Computed values

AgAuCdSiS₄ in I4̄ | DFT-r2SCAN | ΔHf -0.49 eV/atom
intermetallic Sr₂Cu₃Sn in R3̄m | DFT-PBEsol | ΔHf -0.12 eV/atom
sodium iridium selenide NaIrSe₂ in R3m | DFT-PBEsol | average electron effective mass 0.26 m₀
CaLuNO in Pmma | DFT-PBEsol | transverse sound velocity vt of the polycrystalline aggregate 2.683 km/s | Debye temperature from elastic constants 356.8 K
magnesium hexafluorostannate in R3̄ | r2SCAN-L | ΔHf -3.02 eV/atom
manganese cobalt arsenide MnCo₅As in P4/mmm | MACE-MPA-0 (machine-learned potential) | bulk elastic modulus 152 GPa
RaAlO₆I in P312 | r2SCAN+D4 | average electron effective mass 0.54 m₀
γ-TiCu in P4/nmm, +3% shear strain between [100] and [001] | DFT-PBEsol | density of electronic states g(E) within roughly 0.2 eV on either side of the Fermi level 0.601 states/eV per atom | mean Fermi velocity ⟨vF⟩ 3.878 10⁵ m/s | ΔE vs. the undeformed cell 3.898 meV atom⁻¹ | τ 2.932 GPa
magnesium lanthanum zirconium oxide MgLa₂ZrO₆ in R3̄ | B3LYP | wavenumber of the lowest-lying optical phonon at the Brillouin zone centre (negative if imaginary) -49.27 cm⁻¹
PdCuNiSn2 in P3m1 | DFT-PBEsol | wavenumber of the lowest-lying optical phonon at the Brillouin zone centre (negative if imaginary) 82.10 cm⁻¹
strontium zinc phosphide SrZn₂P₂ in I4/mmm | MACE-MPA-0 (machine-learned potential) (remark: without LO-TO splitting) | highest optical phonon frequency at Γ 274 cm⁻¹ [measured: SrZn2P2 (P-3m1): highest zone-centre phonon = 313 cm⁻¹ (film, Raman)]
NaPbTeF in P4/nmm, at 6 GPa | HSE12s | calculated energy gap 1.71 eV
titanium nickel palladium germanide Ti₃NiPd₂Ge₃ in Amm2, +4.5% uniaxial strain along [100] | DFT-r2SCAN | unit-cell edge length a 3.893 angstrom | b 11.18 angstrom | unit-cell edge length c 6.270 angstrom | D_calc 7.704 g/cc | avg. NN distance rNN 2.479 angstrom | distance from palladium to the closest atom in its first coordination shell 2.460 angstrom
Ba2SrMgS4 in Cmmm | DFT-r2SCAN | atomic volume 28.6 A^3/atom
ScAlRu2 in Fm-3m | DFT-r2SCAN | D_calc 7.694 g/cc | avg. NN distance rNN 2.678 angstrom | unit-cell edge length a 6.185 angstrom | average nearest-neighbor distance around Sc (CN = 8) 2.678 angstrom | average nearest-neighbor distance around Al (CN = 8) 2.678 angstrom
intermetallic Zr₃AuZn₂ in P4mm | vdW-DF2 | ΔHf -0.27 eV/atom
pyrochlore scandium disilicate, at 4 GPa | DFT-HSE06 | atomic volume 8.9 A^3/atom [measured: Sc2Si2O7 (C2/m) at ambient pressure: volume = 11.47 Å³/atom (diffraction)]
intermetallic ScTiZr₆Cu₄ in I4mm, +1.2% biaxial strain in the (001) plane | DFT-r2SCAN | strain perpendicular to the (001) plane -1.372 %
cesium cadmium sulfide Cs₂CdS₂ in Ibam | DFT-PBEsol | average electron effective mass 0.29 m₀
intermetallic MnGa₄ in Pnnm | DFT-r2SCAN (remark: not the ground state; doubtful: it relaxed to a cell whose proportions differ from the given one's by over 8%; without LO-TO splitting) | highest optical phonon frequency at Γ 257 cm⁻¹
strontium rhodium fluoride SrRhF₆ in R3̄, on the lattice of CaRhF6 | DFT-PBEsol | density of electronic states g(E) within roughly 0.2 eV on either side of the Fermi level 0.937 states/eV per atom | spin polarization near the Fermi level -98.44 % | maximum site-projected spin moment 0.588 μB
AuBiS2 in R-3m, -1.5% biaxial strain in the (0001) plane | WC | ΔE vs. the undeformed cell 1.802 meV atom⁻¹ | ⟨σ∥⟩ (tension positive) -0.677 GPa
barium cadmium tungsten oxide BaCdW₂O₈ in I4̄m2 | r2SCAN+rVV10 | ΔHf -2.34 eV/atom
calcium gold silicide CaAuSi₂ in P6₃/mmc | DFT-HSE06 | density of electronic states g(E) within roughly 0.2 eV on either side of the Fermi level 0.212 states/eV per atom